Task: estimate the r2SCAN+rVV10 result for AlBr4Sb2Te2 (No. 2).
Answer: theoretical band-gap energy 0.83 eV

Task: estimate the G₀W₀@r2SCAN result for zircon-type ScVO4 (I41/amd).
Answer: minimum vertical band gap from one-shot GW with spin-orbit coupling 4.68 eV and theoretical G₀W₀+SOC gap difference Eg(direct) − Eg(fundamental) 0.00 eV

Q: What does r2SCAN give for Ag2YZn3 (0001) (No. 191) (remark: on the YAg2 side of (0001), C next to Y, H to Ag and Y)?
A: The dissociative adsorption barrier of gas-phase CH4 (r2SCAN) is 1.407 eV, the DFT-r2SCAN reaction barrier for CH4 dissociation from the adsorbed molecular precursor is 1.50 eV and the CH4 dissociation TS energy (r2SCAN) is 1.41 eV.

Q: What does an estimate of Ce³⁺'s light (r2SCAN+U ΔSCF and a learned potential's force constants) give for Cs2RbYBr6 (Fm-3m)?
A: The Ce(III) luminescence Stokes shift (est.) is 0.10 eV and the predicted full width at half maximum of each of the two Ce³⁺ emission sub-bands at 300 K is 119 meV.

Q: What does the study of a defect (r2SCAN+rVV10, against HSE06's band edges) give for Zn on Ga's site in CuAu-I ordered InGaAs2 (P-4m2)?
A: The energy of formation of the defect with the Fermi energy at the gap centre, in the growth limit that favours it is 0.01 eV.

Q: What does r2SCAN give for Ag3Pd4 (No. 71)?
A: The enthalpy of formation is -0.05 eV/atom.

Task: estimate the r2SCAN result for Pb2TeS (R-3m).
Answer: shear modulus 28 GPa and E 71 GPa

Task: estimate the r2SCAN+rVV10 result for the (010) surface of CdAlSbTe (Pmn21) (against: water).
Answer: VBM depth below vacuum (semi-local functional) 5.06 eV and electron affinity Eea calculated with a semilocal XC functional 3.62 eV

Task: estimate the r2SCAN+rVV10 result for Cd2Zn2Te3Se (C2).
Answer: CB to CB+1 separation ΔE at the CBM k-point 1.47 eV, minimum splitting between the top two valence bands near the VBM 0.00 eV, effective hole mass mh* along the direction of smallest mass 0.30 m0, maximum eigenvalue of the hole effective-mass tensor 1.37 m0, magnitude of the exchange splitting of the valence band edge 0.00 eV and energy separation between the highest and second-highest valence bands at the VBM k-point 0.05 eV

Q: What does r2SCAN+rVV10 give for the (21-30) surface of Mg5CdS6 (P31m)?
A: The surface energy per unit area is 0.72 J/m².

Q: What does optB86b-vdW give for GeSe3Si (No. 12)?
A: The magnetic moment is 0.00 Bohr magnetons per atom.

Q: What does r2SCAN+rVV10 give for Br2SSc2 (No. 166)?
A: The density is 4.13 g/cm3, the energy above the convex hull of competing phases is -39 meV/atom, the cohesive energy per atom is 4.87 eV/atom and the DOS at EF is 0.38 per eV per atom.

Q: What does HSE06 give for As2MgO8Sn (No. 12)?
A: The minimum direct CB1–CB2 splitting near the CBM (HSE06, up to 5 eV) is 2.92 eV.

Q: What does DD-RSH-CAM with spin-orbit coupling give for Cs3In2Cl9 (R-3c)?
A: The theoretical band-gap energy is 7.31 eV.

Task: estimate the QSGW result for BiTeCl (P63mc).
Answer: theoretical band-gap energy 2.19 eV
When BiTeCl (P63mc) is measured, the band gap is 0.7 eV (polar hexagonal layered, optical spectroscopy).

Q: What does r2SCAN give for NbO4Sb (No. 60)?
A: The enthalpy of formation is -2.10 eV/atom.

Q: What does r2SCAN give for Al2FeHf2V (No. 38)?
A: The largest local moment is 2.50 μ_B, the μ_0M_s is 0.19 T, the absolute spin polarisation at the Fermi level is 5 % and the energy of the lowest non-ferromagnetic order relative to the ferromagnetic state is -10 meV per magnetic atom.

Task: estimate the r2SCAN+rVV10 result for Ca2Sb2S5 (P21/c).
Answer: magnetic moment 0.00 Bohr magnetons per atom

Q: What does r2SCAN give for S3Sb4Sc8 (010) (No. 12)?
A: The surface energy per unit area is 0.45 J/m².

Q: What does r2SCAN give for Mo5W3 (No. 25)?
A: The atomic volume is 15.7 Å^3/atom.

Q: What does r2SCAN give for a dilute As solute in Hf2TiC3 (P-3m1)?
A: The E_sol(As_C) is 0.55 eV, the C-site substitutional solution enthalpy of As at solute saturation is 1.68 eV and the volume change per As atom substituting for C is 13.4 Å3.

Task: estimate the r2SCAN+rVV10 result for InK3Sb2 (110) (No. 72).
Answer: surface energy per unit area 0.34 J/m²

Q: What does r2SCAN give for Au2Pd3Pr (No. 191)?
A: The K0 is 137 GPa.

Q: What does r2SCAN give for C3Dy6S2 (No. 12)?
A: The atomic volume is 20.2 Å^3/atom.